First-principles data

* orthorhombic Co2C in Pnnm, no. 58, [001] axis strained by +1.6%, remaining dimensions unchanged: r²SCAN calculated energy band gap 0.00 eV
* cubic FeGa in Pm-3m, no. 221, in the unit cell of AgGa: GAM total magnetic moment per atom 1.47 μB/atom
* rutile MgF2 in P4_2/mnm, no. 136, +1% (110) biaxial strain: LDA calculated energy band gap 6.61 eV; vs measured: unstrained MgF2 (P42/mnm): band gap = 12.2 eV
* orthorhombic Nb2O5 in Pmma, no. 51, +2% (001) biaxial strain: r²SCAN average volume per atom 12.8 Å³/atom; vs measured: unstrained Nb2O5 (C2/c): volume = 11.91 Å³/atom (diffraction)
* hexagonal CdTe in P6_3/mmc, no. 194, pressure: 4 GPa: PET-MAD-S 1.6 (machine-learned potential) average volume per atom 31.1 Å³/atom; vs measured: CdTe (F-43m) at ambient pressure: volume = 34.01 Å³/atom (diffraction)
* rhombohedral LaCuO3 in R-3c, no. 167: MS-B86bl (remark: doubtful: it includes the strain energy of another functional's geometry) enthalpy of formation -1.92 eV per atom
* tetragonal CuPS3 in P4_2/mnm, no. 136, pressure: 1 GPa: r²SCAN conduction-band effective mass 2.09 m_0
* tetragonal YAlO2S in P4mm, no. 99: SevenNet-l3i5 (machine-learned potential) GH 65.53 GPa, Hill Young's modulus EH 164.9 GPa, elastic stiffness c11 229.4 GPa, elastic stiffness c12 97.96 GPa, elastic stiffness c13 58.52 GPa, elastic stiffness c33 162.6 GPa
* tetragonal PbCuAsS4 in I-4, no. 82, I-4 ordering, 33% unlike pairs: BEEF-vdW (remark: doubtful: it includes the strain energy of another functional's geometry) enthalpy of formation -0.14 eV per atom
* trigonal TaWSSe3 in P-3m1, no. 164, pressure: 8 GPa: HSE06+D3(BJ) calculated energy band gap 0.00 eV
* orthorhombic Y4Ga3Sn in Pmm2, no. 25: LDA DOS within ~0.2 eV of EF 0.791 states/eV per atom
* layered LiCrO2 in R-3m, spins ferromagnetic: PBEsol+U total magnetic moment per atom 0.75 μB/atom
* orthorhombic ordered RbO2I0.25Cl0.75 in Imm2, no. 44, [010] axis strained by +2%, remaining dimensions unchanged: GGA-PBEsol direction-averaged hole mass mh (harmonic mean) 1.745 m_0, strain-induced change in total energy 0.492 meV/atom, uniaxial tensile stress (negative in compression) 0.638 GPa
* tetragonal Pt4Cu3 in I4/mmm, no. 139: EAM (force field) lowest zone-centre optic mode frequency (negative when imaginary) 49.47 cm^-1
* orthorhombic CO2 in Pbcn, no. 60, pressure: 4 GPa: r2SCAN+D3(BJ) calculated energy band gap 7.50 eV
* orthorhombic Rh3PtAl4 in Pmmm, no. 47: LDA (VWN) DOS within ~0.2 eV of EF 0.263 states/eV per atom
* monoclinic MgNiPt3S5O3 in Cm, no. 8: r²SCAN d_avg (Mg site to first-shell neighbours) 1.977 angstrom
* Mo5Al2C2N in R-3m: WC DOS within ~0.2 eV of EF 0.823 states/eV per atom
* orthorhombic Fe2Ni5Pd5 in Pmm2, no. 25, Pmm2 ordering, 38% unlike pairs: PET-OMat-S (machine-learned potential) average volume per atom 12.9 Å³/atom
* orthorhombic Zr2BAs in Cmcm, no. 63: PET-OMat-S (machine-learned potential) lowest zone-centre optic mode frequency (negative when imaginary) 42.63 cm^-1
* scheelite SrWO4 in I41/a, +1.5% shear strain between [001] and [100]: evGW0@PBEsol calculated energy band gap 7.09 eV
* trigonal WSSe in P3m1, no. 156, +0.75% (0001) biaxial strain: r2SCAN+D3(BJ) conduction-band effective mass 0.40 m_0
* monoclinic Pd2AgSn6 in C2/m, no. 12: SCAN+rVV10 DOS within ~0.2 eV of EF 0.363 states/eV per atom
* triclinic C17H22B10 in P-1, no. 2, pressure: 0.5 GPa: PBE0 calculated minimum direct band gap 3.523 eV
* tetragonal PbHg2SeTe2 in I4/mmm, no. 139: MACE-MPA-0 (machine-learned potential) (remark: without LO-TO splitting) highest phonon wavenumber at q = 0 (without LO–TO splitting) 77 cm^-1
* cubic LiNbCoAl in F-43m, no. 216, ε_[110] = -0.8%, uniaxial: r²SCAN median energy of optical excitations 2.337 eV, strain-induced change in total energy 0.577 meV/atom, uniaxial tensile stress (negative in compression) -2.081 GPa
* cubic PdAl2 in Fm-3m, no. 225: EAM (force field) average volume per atom 18.5 Å³/atom
* TiCrIr6 in P-6m2: WC DOS within ~0.2 eV of EF 0.527 states/eV per atom
* BaLi4Sb2 in R-3m: N12 calculated minimum direct band gap 0.840 eV
* tetragonal CdZnTiSe4 in I-4, no. 82: GGA-PBEsol conduction-band effective mass 0.65 m_0
* tetragonal Ta3Pt2 in I4/mmm, no. 139: EAM (force field) (remark: doubtful: it relaxed to a cell whose proportions differ from the given one's by over 8%) bulk elastic modulus 192 GPa
* TaNb in I41/amd: r²SCAN DOS within ~0.4 eV of EF 1.352 states/eV per atom